Computed values

A (11-20)-oriented surface of CuPt-ordered GaP0.5As0.5 (5.9-Å-thick slab) was studied in GLLB-SC, where its computed min. direct gap equals 1.185 eV. Experiment gives GaP0.5As0.5 (alloy, F-43m) a smallest direct gap of 2.04 eV (polycrystal, 1e+17 carriers per cm³, 300 K, electroreflectance). A (11-20)-oriented surface of hexagonal Ge3C (No. 187) (3.6-Å-thick slab) was studied in DFT-LDA, where its workfunction equals 4.8 eV. orthorhombic ordered Ge0.375Si0.625 (No. 38) was studied in GGA-PBEsol, where its cell parameter a equals 3.913 Å, its unit cell dimension b equals 7.813 Å and its c equals 11.04 Å. Within HSE06+D3(BJ), a neutral arsenic-site vacancy (VAs) in rhombohedral ordered AlP0.5As0.5 (No. 160) (supercell size: 28 atoms) (remark: doubtful) is found to have a total magnetic moment per cell of 1 μB. Within GGA-PBE, a (001)-oriented surface of monoclinic WHfO4 (No. 14) (7.7-Å-thick slab) is found to have a computed bandgap energy of 0.2 eV. Within GGA-PBE, a (010)-oriented surface of orthorhombic SnS (No. 62) (8.0-Å-thick slab) (remark: doubtful: it includes the strain energy of another functional's geometry) is found to have an E_surf of 0.4 J/m2. Within rev-vdW-DF2, a nanosheet of 1T-HfS2 (No. 164) (N = 4 layers) is found to have an ionization energy of 6.6 eV. Within HSE06@PBE, a (001)-oriented surface of γ-TeO2 (8.8-Å-thick slab) is found to have a computed bandgap energy of 4.1 eV. Experimentally, bulk TeO2 (α, P41212) has an optical gap of 3.75 eV. A sheet of Mn2P2S3Te3 (Cm) (2 layers) was studied in rev-vdW-DF2, where its cleavage energy equals 0.3 J/m2. A neutral Ta vacancy in C15 TaV2 (Fd-3m) (24-atom cell, Ta-rich) was studied in r2SCAN meta-GGA, where its formation energy E_f equals 5.8 eV. A sheet of BN (P-6m2) (2 layers) was studied in r2SCAN meta-GGA (remark: doubtful), where its CBM depth below vacuum equals 1.0 eV. Measurements on BN (cubic, F-43m) find an electron affinity of -0.3 eV. Within GGA-PBEsol, a nanosheet of Ga4TeSeS2 (remark: doubtful) is found to have an ionization energy of 5.4 eV. Within MACE-MPA-0 (machine-learned potential), germanium at the phosphorus position (GeP) (next to 3 Ba and 6 Li) in trigonal BaLiP (No. 157) (substitution level 1/9) is found to have a substitutional energy of 1.3 eV. A sheet of W2MoS6 (Cm) (1 layer) was studied in SevenNet-l3i5 (machine-learned potential) (remark: doubtful: it includes the strain energy of another functional's geometry), where its formation energy equals -0.9 eV atom⁻¹. Within r2SCAN meta-GGA, monoclinic ordered W0.75Mo0.25O3 (No. 8) is found to have a cell parameter a of 10.73 Å, a unit cell dimension b of 10.74 Å, a c of 3.903 Å and a lattice parameter β (conventional cell) of 90.03 degrees. Within PBE+D3(BJ), a (110)-oriented surface of rock-salt LiCl (No. 225) (10.7-Å-thick slab) is found to have a CBM depth below vacuum of 1.6 eV. rhombohedral Ga2AlScO6 (No. 146) was studied in GGA-PBEsol, where its density equals 5.149 g/cm^3, its mean distance to the closest neighbouring atom equals 1.926 Å, its cell parameter a equals 5.025 Å, its c equals 13.60 Å, its average distance between Al and its 6 nearest neighbours equals 1.928 Å and its average distance between Sc and its 6 nearest neighbours equals 2.105 Å. A neutral Se vacancy (site 2 of 4) in Hf3SSe4Te (P3m1) (36-atom cell, from the pure elements) was studied in PBE+D3(BJ), where its formation energy E_f equals 4.0 eV. Iron at the chromium position (FeCr) in a sheet of Mn2CrO6 (substitution level 1/4) was studied in GGA-PBE (remark: doubtful: the moment doesn't fit the electron count, so bands are partly filled on this k-mesh), where its computed largest Eg near the Fermi energy equals 0.533 eV and its computed energy separation between the highest filled and lowest empty states equals 0.000 eV. The (100) surface of orthorhombic ZnGeN2 (Pna21) (8.3 Å film) was studied in PBE+D3(BJ) (remark: doubtful: it includes the strain energy of another functional's geometry), where its E_surf equals 1.9 J/m2. monoclinic In6Te2Se3S (No. 8) was studied in PBE+D3(BJ), where its cell parameter a equals 17.09 Å, its unit cell dimension b equals 4.095 Å, its c equals 12.56 Å, its density equals 5.485 g/cm^3, its mean distance to the closest neighbouring atom equals 2.659 Å and its lattice parameter β (conventional cell) equals 123.3 degrees. A (010)-oriented surface of monoclinic AlB3N3P (No. 8) (7.0-Å-thick slab) was studied in GGA-PBEsol, where its ionization energy equals 5.1 eV. Within PET-OMat-S (machine-learned potential), a (010)-oriented surface of monoclinic HfO2 (No. 14) (7.7-Å-thick slab) is found to have an E_surf of 2.5 J/m2. A (11-20)-oriented surface of trigonal CuScS2 (No. 156) (9.3-Å-thick slab) was studied in GGA-PBE, where its ionization energy equals 4.9 eV. A (010)-oriented surface of orthorhombic ordered TaAs0.5P0.5 (No. 44) (5.1-Å-thick slab) was studied in DFT-LDA, where its workfunction equals 4.6 eV. Within LAK, a (10-10)-oriented surface of trigonal GaSc2N3 (No. 164) (10.8-Å-thick slab) is found to have a CBM depth below vacuum of 3.1 eV. L12 Ti3Au was studied in r2SCAN meta-GGA, where its atomic volume equals 17 Å3/atom. Experiment gives Ti3Au (Pm-3m) a volume of 17.83 Å³/atom (diffraction). A nanosheet of tetradymite-type Bi2Te2Se (No. 166) (N = 3 layers) was studied in DFT-LDA, where its computed min. direct gap equals 0.438 eV. As measured, bulk Bi2Te2Se (R-3m) has a band gap of 0.3 eV. Within rVV10, a nanosheet of monoclinic SnGeSSe (No. 6) (N = 2 layers) (remark: doubtful) is found to have an ionization energy of 4.4 eV. Within PBE+D3(BJ), monoclinic BiSb3Se3Te3 (No. 8) is found to have a cell parameter a of 19.90 Å, a unit cell dimension b of 4.174 Å, a c of 7.192 Å, a density of 6.679 g/cm^3, a mean distance to the closest neighbouring atom of 2.889 Å and a lattice parameter β (conventional cell) of 96.31 degrees. Within GFN1-xTB (tight binding), cubic ordered Al0.75Ga0.25As (No. 215) is found to have an atomic volume of 22 Å3/atom. Within DFT-LDA, a nanosheet of monoclinic ordered GaSe0.75S0.25 (No. 8) (N = 2 layers) is found to have a cleavage energy of 0.2 J/m2.